Computed values

Calculations on CsCl-type UAs with DFT (PBEsol) (remark: without LO-TO splitting) yield a top zone-centre optical mode of 160 cm-1. With PBEsol+SOC, we obtain for WNi (space group Pm-3m, No. 221) (in the unit cell of NiMn) a density of states within about 0.2 eV of the Fermi energy of 1.186 states/eV per atom and a max. atomic spin moment m_s of 0.000 Bohr magnetons. Calculations on Li2Si3O7 (space group Pbcm, No. 57) ([100] axis strained uniaxially by -0.8%) with DFT (r2SCAN) yield an electron band mass of 0.55 m₀. With MACE-MPA-0 (machine-learned potential), we obtain for CaSr5O6 (space group C2/m, No. 12) an atomic volume of 17.0 Å3/atom. Calculations on CsRbNa2Cd2O4 (space group C2) (+2.4% biaxial strain in the (001) plane) with DFT (PBEsol) yield a calculated band gap of 1.26 eV. Calculations on WHgO4 (space group Cmcm, No. 63) with mBJ yield an electron band mass of 0.84 m₀. With DFT (r2SCAN), we obtain for GaAg2Ca3 (space group P4/mmm, No. 123) (-2% (100) biaxial strain) a lattice parameter c of 11.14 angstrom, a mass density of 4.640 g cm⁻³, an average nearest-neighbor distance of 3.153 angstrom, a minimum distance from Ag to its nearest neighbors of 3.158 angstrom, a longest center-to-vertex distance in the Ag coordination polyhedron of 3.170 angstrom and a (100) out-of-plane strain of 1.751 %. With hybrid DFT (HSE06), we obtain for TaAu3 (space group Pmmn) a formation energy from the elements of 0.00 eV per atom. With DFT (r2SCAN), we obtain for CsSbH (space group C2/m, No. 12) a direction-averaged hole mass m_h (harmonic mean) of 0.478 m₀, a G_Hill of 5.24 GPa, a Hill-averaged Young's modulus of 13.27 GPa, a ν_H of 0.266 and a longitudinal wave velocity of the polycrystalline aggregate of 2.030 km/s. Calculations on ErKS2 (space group P63/mmc, No. 194) with DFT (r2SCAN) (remark: doubtful: it includes the strain energy of another functional's geometry) yield a formation energy from the elements of -2.31 eV per atom. Calculations on HgCd5SSe5 (space group R3, No. 146) with hybrid DFT (HSE06) yield a formation energy from the elements of -0.67 eV per atom. Calculations on 21R-SiC (space group R3m, No. 160) ([1-100] axis strained uniaxially by -1%) with DFT (PBEsol) yield an atomic volume of 10.3 Å3/atom. Experimentally, unstrained SiC (P3m1) has a volume of 10.33 Å³/atom (diffraction). Calculations on CaPbTeO6 (space group P312) with DFT-LDA yield a calculated band gap of 1.71 eV. Calculations on CuCoTi4 (space group P4/mmm, No. 123) (-1% (110) biaxial strain) with DFT (r2SCAN) yield a net magnetic moment μ of 0.11 μB/atom. Calculations on FeB2 (space group Pmmn, No. 59) with hybrid DFT (HSE06) yield a calculated band gap of 0.00 eV. Calculations on ordered Hf0.5Ti0.5S2 (space group C2/m, No. 12) with BEEF-vdW yield an atomic volume of 22.6 Å3/atom.